Computed values

We ran DFT (r2SCAN) on Ni7PtSi8 (P-1, no. 2) and found that its shear modulus is 91 GPa and its Young's modulus is 233 GPa.
When bismuth diselenide (C2/m, no. 12) is calculated with derived from AMSET without the carriers' screening of phonons (r2SCAN's bands fitted to HSE06's, with spin-orbit coupling), and from the phonons' Boltzmann equation (r2SCAN+rVV10), the peak figure of merit with holes at 900 K for the lattice scaled from 300 K is 1.569.
We ran r2SCANh on monoclinic strontium metaniobate and found that its volume is 13 Å³ per atom. Measurements on SrNb2O6 (P21/c) find a volume of 13.18 Å³/atom (diffraction).
When the (1 0 0) facet of tetragonal rutile stannic oxide is calculated with DFT (r2SCAN), the surface energy is 1.5 J/m².
We ran DFT (r2SCAN) on the (1 0 0) facet of olivine-type Mg2SiSe4 and found that its surface energy is 0.3 J/m².
We ran DFT (r2SCAN) on the (1 0 0) facet of Pb2PtO4 (P4_2/mbc, no. 135) and found that its surface energy is 0.4 J/m².
We ran DFT (r2SCAN) on Hf2TiN3 (I4/mmm, no. 139) and found that its net moment is 0.0 μB per atom.
When the (110) surface of YTe2 (P4/nmm) is calculated with r2SCAN+rVV10, the work function is 4.4 eV.
When SmAuGa3 (I4mm) is calculated with r2SCAN, for the best-conducting or the mean polarisation (remark: above a zero of ε1 at 0.60 eV that is too damped to count), the energy of the lowest plasmon for the best-conducting or the mean polarisation is 13.79 eV.
When antiperovskite Sc3AlC (Pm-3m) is calculated with DFT (r2SCAN), the width of the hyperbolic range of photon energy is 0.00 eV, the chroma C* is 13, the lightness L* is 74, the redness a* is -1, the yellowness b* is -13 and the share of sunlight that a flat surface absorbs is 53 %.
When LaFeSi (P4/nmm, no. 129) is calculated with DFT (r2SCAN), the density is 5.98 g/cm³, the energy above competing phases is 62 meV/atom, the cohesive energy is 4.90 eV/atom and the states at Fermi level is 0.74 per eV per atom.
When Ba3OTe (Pm-3m, no. 221) is calculated with r2SCAN+rVV10, the density is 6.07 g/cm³, the energy above competing phases is 205 meV/atom, the cohesive energy is 4.22 eV/atom and the states at Fermi level is 0.69 per eV per atom.
When K2SnTe5 (I4/mcm, no. 140) is calculated with r2SCAN+rVV10, the energy of formation is -0.6 eV per atom.
We ran DFT (r2SCAN) on ReNi (P4/mmm) and found that its density is 16.17 g/cm³, its energy above competing phases is 176 meV/atom, its cohesive energy is 6.00 eV/atom and its states at Fermi level is 1.10 per eV per atom.
When Y6TeO12 (R-3, no. 148) is calculated with r2SCAN's bands fitted to HSE06's (with spin-orbit coupling), the band gap of the bands used, in HSE06 with spin-orbit coupling is 4.75 eV.
When AlGe2Bi (I-42d) (pair: Al Ge) is calculated with a learned potential, in random cells that it relaxed and DFT didn't, the ordering energy by a learned potential, in cells that it relaxed and DFT didn't is 13 meV per atom.
When the (1 1 4) facet of YCo2B2C (I4/mmm, no. 139) is calculated with DFT (r2SCAN), the work function is 3.9 eV.
When the (3 1 0) facet of gamma-germanium(IV) nitride (Fd-3m, no. 227) is calculated with DFT (r2SCAN), the surface energy is 2.0 J/m².
When Tb3OsCl3 (P2_1/m, no. 11) is calculated with DFT (r2SCAN), the width of the hyperbolic range of photon energy is 0.48 eV, the chroma C* is 9, the lightness L* is 64, the redness a* is -6, the yellowness b* is 5.8 and the share of sunlight that a flat surface absorbs is 70 %.
We ran DFT (r2SCAN) on RbPrTe4 (P4/nbm, no. 125) and found that its shear modulus is 16 GPa and its Young's modulus is 40 GPa.
When Ca3UO6 (R-3) is calculated with hybrid DFT (HSE06), the highest vibration at Γ, without the longitudinal shift, in HSE06 is 754 cm⁻¹, the strength of the strongest infrared line in HSE06 is 2732 km/mol per formula unit, the strength per volume of all the infrared lines in HSE06 is 50.85 km/mol per Å³, the share of the strongest infrared line in the strength of all, in HSE06 is 35 % and the frequency of the strongest infrared line in HSE06 is 513 cm⁻¹.
We ran Boltzmann equation in the hybrid HSE06 on Y2BeO4 (Pnma, no. 62) and found that its share of the lattice thermal conductivity that is tunnelling between modes at 300 K by the Boltzmann equation in HSE06 is 13.00 %, its ratio of the best direction's lattice thermal conductivity to the worst's at 300 K by the Boltzmann equation in HSE06 is 1.41, its lattice thermal conductivity in its worst direction at 300 K by the Boltzmann equation in HSE06 is 3.44 W/(m K), its mean width of the phonons, as a share of their frequency, at 300 K by the Boltzmann equation in HSE06 is 4.30 %, its mean lattice thermal conductivity at 300 K by the Boltzmann equation in HSE06 is 3.97 W/(m K) and its mean lattice thermal conductivity in HSE06 at 300 K in grains of 20 nm is 2.14 W/(m K).
When Ti2VO4 (C2/c, no. 15) is calculated with r2SCANh, the calculated least direct gap is 1.29 eV, the density is 4.52 g/cm³ and the energy above competing phases is 44 meV/atom.
When BaCaSn (Pnma, no. 62) is calculated with r2SCAN+rVV10, the bulk modulus is 31 GPa.